Q: What does r2SCAN+D3(BJ) give for SrAl2ZrO6 (P4/mmm)?
A: The electron effective mass is 0.64 m_e.

Q: What does DFT (PBE) give for Hf2GeSiO8 (Cmmm)?
A: The electron effective mass is 0.39 m_e.

Q: What does BLYP give for Cs2MnSnTe4 (Fddd) (+2.4% uniaxial deformation along [010])?
A: The electron effective mass is 0.30 m_e.

Q: What does DFT (PBE) give for Sc2InAl2N5 (R-3m)?
A: The electron effective mass is 0.42 m_e.

Task: estimate the DFT (PBE) result for a 2D sheet of MnI2 (εxx = +2%, other strain components zero, x ∥ shortest lattice vector) (remark: doubtful).
Answer: electron effective mass 1.00 m_e

Task: estimate the r2SCAN+D3(BJ) result for Al2Ge4O11 (P-1) (+0.5% uniaxial strain along [010]).
Answer: electron effective mass 0.44 m_e

Task: estimate the WC result for Cd3SeTe2 (Imm2) (+1.5% (010) biaxial strain, out-of-plane dimension fixed).
Answer: electron effective mass 0.05 m_e

In the lab, SrTiO3 (Pm-3m) shows an electron mass of 1.8 mₑ (roughly, a density-of-states mass, at light doping, below 9 K, from the electronic specific heat, on Nb-doped single crystals).
Q: What does DFT (PBE) give for cubic SrTiO3 (Pm-3m) (+1.5% uniaxial strain along [111])?
A: The electron effective mass is 0.58 m_e.

Q: What does DFT (PBE) give for HT-clinoenstatite MgSiO3 (under biaxial strain of +1.5% in the (001) plane)?
A: The electron effective mass is 0.43 m_e.

Q: What does DFT-LDA give for Bi3AsO7 (P-1)?
A: The electron effective mass is 0.91 m_e.

Q: What does DFT (PBE) give for Cs2PtC2 (P-3m1) (under biaxial strain of -1.5% in the (10-10) plane)?
A: The electron effective mass is 0.31 m_e.

Task: estimate the r2SCAN meta-GGA result for MoSeTe (P-6m2).
Answer: electron effective mass 0.71 m_e

Task: estimate the r2SCAN meta-GGA result for AlIn3P4 (P-43m) (+2% uniaxial deformation along [110]).
Answer: electron effective mass 0.13 m_e

Q: What does DFT (PBE) give for TlI (F-43m)?
A: The electron effective mass is 0.70 m_e.

Q: What does DFT (PBE) give for ZrGeO4 (Pmn21) (+3% (100) biaxial strain, out-of-plane dimension fixed)?
A: The electron effective mass is 0.35 m_e.

Q: What does DFT (PBEsol) give for LiF (Fm-3m) (at 20 GPa)?
A: The electron effective mass is 1.05 m_e.

Q: What does DFT (PBE) give for CdInAlO4 (Imma) (+1.5% biaxial strain in the (001) plane)?
A: The electron effective mass is 0.21 m_e.

Q: What does PBE+D3(BJ) give for MgSn3O4 (Pmm2)?
A: The electron effective mass is 0.42 m_e.

Task: estimate the r2SCAN meta-GGA result for Cd3Pb3S5Se (P3m1).
Answer: electron effective mass 0.81 m_e

Task: estimate the PBE+D3 result for MgZnO2 (P3m1) (-1.5% uniaxial strain along [0001]).
Answer: electron effective mass 0.27 m_e

Task: estimate the TPSS result for MnBi2S4 (R-3m).
Answer: electron effective mass 0.25 m_e

Q: What does DFT (PBE) give for HInO2 (Pmn21) (-3.6% biaxial strain in the (001) plane, other dimensions held)?
A: The electron effective mass is 0.25 m_e.

Task: estimate the revTPSS result for Li2VNbO6 (Fm-3m) (remark: doubtful).
Answer: electron effective mass 0.37 m_e

Q: What does PW91 give for MgCdZn2Te4 (Cm)?
A: The electron effective mass is 0.10 m_e.

Q: What does DFT (PBE) give for Ba2SrTi3O9 (P-3m1)?
A: The electron effective mass is 0.60 m_e.

Q: What does DFT (PBEsol) give for B1 BaSe (+3.6% axial strain along [111] at fixed cross-section)?
A: The electron effective mass is 0.41 m_e.

Q: What does DFT (PBE) give for Pb2HfSnO6 (I4/m)?
A: The electron effective mass is 0.31 m_e.

Task: estimate the r2SCAN meta-GGA result for CaMg2Sb2 (P-3m1).
Answer: electron effective mass 0.31 m_e

Q: What does vdW-DF2 give for Mo2Se3Te (Imm2) (remark: doubtful)?
A: The electron effective mass is 0.56 m_e.

Task: estimate the DFT (PBE) result for Pb3HfTi2O9 (P4mm).
Answer: electron effective mass 0.93 m_e

Task: estimate the vdW-DF result for YScIn2N4 (Fmmm) (+3% uniaxial deformation along [010]).
Answer: electron effective mass 0.16 m_e

Q: What does DFT (PBE) give for PbZrO3 (Amm2) (-2.4% uniaxial deformation along [100])?
A: The electron effective mass is 0.36 m_e.